Calculated properties

Heusler VCo2Sn / LDA / N(E) within ~0.2 eV of EF 1.484 states/eV per atom / average Fermi velocity 1.453 10⁵ m/s / spin polarisation in the vicinity of the Fermi level 13.39 % / highest spin moment of any atom 0.852 Bohr magnetons
ZrTiN2 [P3m1] / LAK (remark: doubtful: it includes the strain energy of another functional's geometry) / enthalpy of formation -1.77 eV atom⁻¹
calcium carbide (CaC2) [#139], at 8 GPa / PBEsol / unit-cell edge length a 3.663 Å / c-axis length 6.210 Å / density 2.554 g/cc / average nearest-neighbor distance ⟨dNN⟩ 1.664 Å / minimum first-shell distance around C 1.257 Å / maximum first-shell bond length around carbon 1.257 Å; vs expt.: CaC2 (I4/mmm) at ambient pressure: a = 3.886, c = 6.401 Å (powder, diffraction), density = 2.22 g/cm³ (specific gravity)
Co2 Fe1 Ni1 S6 [#146], -0.75% uniaxial strain along [0001] / PBEsol / V/N 13.5 Å³/atom
In1 Ni2 Sn2 [#156] / r2SCAN / density 8.622 g/cc / average nearest-neighbor distance ⟨dNN⟩ 2.659 Å / unit-cell edge length a 4.404 Å / c-axis length 5.385 Å / mean distance between the indium site and the 11 closest atoms 2.916 Å
Al4 Co1 Cu1 Ni2 [#99] / PBEsol / enthalpy of formation -0.55 eV atom⁻¹
Bi8 Co1 Rh2 Zn1 [#139] / OFR2 / N(E) within ~0.4 eV of EF 0.511 states/eV per atom
K2TiN2 [P-3m1], +1.2% biaxial strain in the (0001) plane / HSE06 / N(E) within ~0.2 eV of EF 0.359 states/eV per atom / E(ε) − E(0) 3.121 meV per atom / average in-plane normal stress (+ tensile, − compressive) 2.251 GPa
Co1 Nb1 Ta2 Zr2 [#12], +2% uniaxial strain along [001] / LDA / N(E) within ~0.2 eV of EF 0.814 states/eV per atom
NbC2 [P6/mmm], on the lattice of NbB2 / HSEsol / theoretical electronic band gap 0.00 eV
Cr4Al3 [I4/mmm], +1.6% biaxial strain in the (001) plane, other dimensions held / PBEsol (remark: doubtful) / N(E) within ~0.2 eV of EF 0.453 states/eV per atom / spin polarisation in the vicinity of the Fermi level 12.43 % / highest spin moment of any atom 0.915 Bohr magnetons / E(ε) − E(0) 7.832 meV per atom / average in-plane normal stress (+ tensile, − compressive) 6.225 GPa
ZrFePd2 [I4/mmm] / SevenNet-l3i5 (machine-learned potential) / enthalpy of formation -0.48 eV atom⁻¹
H1 Nb1 S2 [#160] / rVV10 / hole eff. mass (directional harmonic avg.) 1.072 m0 / GH 33.85 GPa / VRH-averaged elastic modulus E 85.10 GPa / C11 215.2 GPa / C12 69.90 GPa
N4 U1 W1 [#123], +1% biaxial strain in the (001) plane / SG4 / V/N 10.8 Å³/atom
Al1 In3 Sc1 Te6 Y1 [#5], C2 order with 47% unlike pairs / r2SCAN / density 5.416 g/cc / average nearest-neighbor distance ⟨dNN⟩ 2.883 Å / unit-cell edge length a 15.04 Å / unit-cell parameter b 13.21 Å / c-axis length 7.983 Å / β (conventional cell) 100.7 °
ordered HgSe0.5Te0.5 [#121] / SCAN+rVV10 / theoretical electronic band gap 0.00 eV
Au1 Na1 S1 [#63] / r2SCAN / V/N 23.1 Å³/atom
Ag2AuCu5 [Amm2] / PET-OMat-S (machine-learned potential) / V/N 14.1 Å³/atom
alpha-Sr2VO4 [I4/mmm] / MACE-MPA-0 (machine-learned potential) / V/N 13.7 Å³/atom; vs expt.: volume = 13.22 Å³/atom (diffraction)
aluminum antimonide (AlSb) [#205] / PET-OMat-S (machine-learned potential) / estimated Vickers hardness (empirical correlation) 3.601 GPa / aggregate compressional wave velocity VP 4.146 km s⁻¹ / vt (polycrystal) 2.303 km s⁻¹ / θD from the mean sound velocity 253.1 K; vs expt.: AlSb (F-43m): longitudinal speed of sound = 4.91 km/s, transverse speed of sound = 2.84 km/s, Debye temperature = 292 K; AlSb (sphalerite, F-43m): microindentation hardness = 400 kgf/mm² (50 g load)
Ga1 Sr1 Zn3 [#107], -0.75% biaxial strain in the (110) plane / PET-OMAD-S (machine-learned potential) / E(ε) − E(0) 0.644 meV per atom / average in-plane normal stress (+ tensile, − compressive) -0.684 GPa
HgIrLi2 [I4/mmm] / r2SCAN (remark: doubtful) / average nearest-neighbor distance ⟨dNN⟩ 2.726 Å / c-axis length 7.544 Å
Ag4 Au1 Cu1 Sn4 [#6], -2% biaxial strain in the (001) plane / MACE-MPA-0 (machine-learned potential) / E(ε) − E(0) 2.282 meV per atom / average in-plane normal stress (+ tensile, − compressive) -0.716 GPa
As1 Cs1 Na2 [#225] / PBEsol / enthalpy of formation -0.28 eV atom⁻¹
F12 Mn1 Sn1 Tl4 [#166], -1% biaxial strain in the (0001) plane / MACE-MPA-0 (machine-learned potential) / E(ε) − E(0) 0.357 meV per atom / average in-plane normal stress (+ tensile, − compressive) -0.280 GPa
HfCo5 [Cmmm] / PET-OMat-S (machine-learned potential) / enthalpy of formation -0.12 eV atom⁻¹
Cu3 In1 Pb1 S4 [#40] / r2SCAN / hole eff. mass (directional harmonic avg.) 0.666 m0 / median optical transition energy 4.121 eV
silver thiophosphate (Ag3PS4) [#31], -3.6% uniaxial strain along [010], other dimensions held / PBEsol (remark: doubtful) / hole eff. mass (directional harmonic avg.) 0.793 m0
Se5 Te1 Ti2 Zr1 [#156], -1.5% biaxial strain in the (0001) plane / r2SCAN / N(E) within ~0.2 eV of EF 0.221 states/eV per atom
Cu2GaAlS4 [P1] / HSE06 / total energy with respect to the I-42m-ordered phase 43.58 meV per atom
Au3 Mg4 [#139], +2.4% biaxial strain in the (110) plane / PBEsol+SOC / N(E) within ~0.2 eV of EF 0.330 states/eV per atom
ordered LaGe0.25Si0.75 [#25], -0.75% biaxial strain in the (001) plane / HSE06 / V/N 25.7 Å³/atom